Sb2SeTe2, Bi_Te (3-fold site) in a sheet, 1 of 14 replaced by PBEsol (remark: doubtful) → work function 4.75 eV
hexagonal CoCu (P-6m2), (11-20) facet, d_slab = 8.6 Å by PET-OMat-S (machine-learned potential) → surface formation energy 1.96 J m-2
rhombohedral BiSbSeTe2 (R3m) by PET-MAD-S 1.6+D3(BJ) (machine-learned potential) → C44 20.79 GPa, ν_VRH 0.253
orthorhombic N2NbV (Pmm2) by r²SCAN → density of states within about 0.4 eV of the Fermi energy 0.145 states/eV per atom
monoclinic CoNi3Si4 (P21/m), (001) facet, d_slab = 7.7 Å by PBE → work function 5.08 eV
tetragonal O3SrTi by PBE → atomic volume 12.2 Å3/atom; vs experimental value: volume = 11.84 Å³/atom (diffraction)
stishovite (SiO2) (P42/mnm), neutral Si vacancy, 48-atom cell by rev-vdW-DF2 (remark: doubtful: the moment doesn't fit the electron count, so bands are partly filled on this k-mesh) → calculated maximum gap around the Fermi energy 5.429 eV, calculated occupied-unoccupied gap 0.000 eV; vs experimental value: undoped SiO2 (P42/mnm): optical gap = 8.75 eV (single crystal, 290 K, optical absorption threshold)
trigonal Hf3S4Se4Zr (P3m1), two-dimensional structure, 2 layers thick by PBE+D3(BJ) → average nearest-neighbour interatomic distance 2.583 angstrom, distance between the outermost atomic planes 8.973 angstrom, average layer spacing d_avg 5.936 angstrom
trigonal CoFe2Mn (P3m1), (11-20) facet, d_slab = 7.3 Å by PET-OMat-S (machine-learned potential) → surface formation energy 2.73 J m-2
HfZrN2 (P-6m2) by optB88-vdW (remark: doubtful) → ⟨v_F⟩ 4.641 10⁵ m/s
hexagonal Au4In6Rb (P-6m2) by WC → density of states within about 0.4 eV of the Fermi energy 0.342 states/eV per atom
hexagonal Al5Mo (P6322), (10-10) facet, d_slab = 12.8 Å by PBE → work function 4.05 eV
monoclinic As2Nb (C2/m), (100) facet, d_slab = 8.1 Å by LDA → work function 4.82 eV
rhombohedral CNTi2 (R-3m), (11-20) facet, d_slab = 9.0 Å by r²SCAN → work function 3.54 eV
GeS2, neutral Ge_S in a sheet, 36 atoms/cell by PBE → distance between the outermost atomic planes 3.373 angstrom, avg. 1NN radial relaxation around the defect (+ outward, − inward) -0.016 angstrom, largest displacement of a host atom 0.506 angstrom
rhombohedral AlN2Sc (R-3m), Pb_Sc, +2% equibiaxial strain in (0001) ∥ cubic {111}, replacing 1 in every 8 by PBEsol (remark: doubtful: it includes the strain energy of another functional's geometry) → substitution energy E_sub 7.91 eV